MoO3-II (P21/m), Se substituting for Mo, 25% Se by DD-r2SCANH -> calculated max. energy gap near E_F 4.458 eV, calculated energy gap between occupied and unoccupied states 4.458 eV [experiment: undoped MoO3 (Pnma): band gap = 2.9 eV]
Mg₂CuGaSe₄ (I4̄2m, #121), S_Se, 1/20 substitution by HISS -> calculated max. energy gap near E_F 2.752 eV, calculated energy gap between occupied and unoccupied states 2.752 eV
GaAl5P4As2 (P3m1), In substituting for Ga, 1 in 4 by DFT-HSE06 -> calculated max. energy gap near E_F 1.691 eV, calculated energy gap between occupied and unoccupied states 1.691 eV
Hg₇STe₆ (I4̄m2, #119) by PBE0 -> calculated max. energy gap near E_F 0.400 eV, calculated energy gap between occupied and unoccupied states 0.400 eV
InGa₆P₇ (R3, #146) by vdW-DF2 -> calculated max. energy gap near E_F 1.324 eV, calculated energy gap between occupied and unoccupied states 1.324 eV
Li₂BaSiSSe₃ (Cm, #8), Cl_S, 1/8 substitution by DFT-HSE06 -> calculated max. energy gap near E_F 1.518 eV, calculated energy gap between occupied and unoccupied states 1.518 eV, net spin magnetic moment per cell 1 μ_B, largest on-site spin moment 0.301 μ_B
Ca₂PbI₆ (P3̄1m, #162), Oᵢ⁰, 27-atom simulation cell by HSE06+D3(BJ) -> calculated max. energy gap near E_F 3.002 eV, calculated energy gap between occupied and unoccupied states 3.002 eV
YSc2In2N5 (R3m) by DFT (LDA) -> calculated max. energy gap near E_F 0.621 eV, calculated energy gap between occupied and unoccupied states 0.621 eV
Ba₂ThAg₂Se₅ (C2/m, #12) by DFT-HSE06 -> calculated max. energy gap near E_F 1.794 eV, calculated energy gap between occupied and unoccupied states 1.794 eV
CaWO4 (I41/a), Se substituting for W, 25% Se by DD-RSH-CAM+SOC -> calculated max. energy gap near E_F 7.713 eV, calculated energy gap between occupied and unoccupied states 7.713 eV
Cd3S2Se (Immm), neutral Se-on-S antisite, 30-atom cell by DFT-HSE06 -> calculated max. energy gap near E_F 0.669 eV, calculated energy gap between occupied and unoccupied states 0.669 eV
beta-Mg₂Si, Pd_Mg, 1/32 substitution by DFT-HSE06 -> calculated max. energy gap near E_F 0.509 eV, calculated energy gap between occupied and unoccupied states 0.000 eV [experiment: undoped Mg2Si (Fm-3m): band gap = 0.77 eV (extrapolated to 0 K)]
Ba₂WO₅ (Pnma, #62), Sn_W, 1/4 substitution by DFT-HSE06 -> calculated max. energy gap near E_F 2.615 eV, calculated energy gap between occupied and unoccupied states 0.029 eV, net spin magnetic moment per cell 2 μ_B, largest on-site spin moment 0.591 μ_B [experiment: undoped Ba2WO5 (Pnma): band gap = 3.9 eV (powder, UV-vis diffuse reflectance)]
Cd2Zn4S5Se (Cm), neutral Se interstitial, 36-atom cell by MS0 -> calculated max. energy gap near E_F 1.651 eV, calculated energy gap between occupied and unoccupied states 1.651 eV
SiC (P3m1, #156), Be_Si (site 1 of 5), dopant: Be, 5% by GFN1-xTB (tight binding) -> calculated max. energy gap near E_F 2.191 eV, calculated energy gap between occupied and unoccupied states 0.000 eV [experiment: undoped SiC (4H, P63mc): band gap = 3.26 eV (indirect)]
β-PbO (Pbcm, #57), Na_Pb, 1/16 substitution by DFT-HSE06 (remark: doubtful: the run may have ended in a false, metastable or unconverged electronic or spin state) -> calculated max. energy gap near E_F 2.508 eV, calculated energy gap between occupied and unoccupied states 0.000 eV [experiment: undoped PbO (β-PbO massicot, orthorhombic, Pbcm): band gap = 2.7 eV]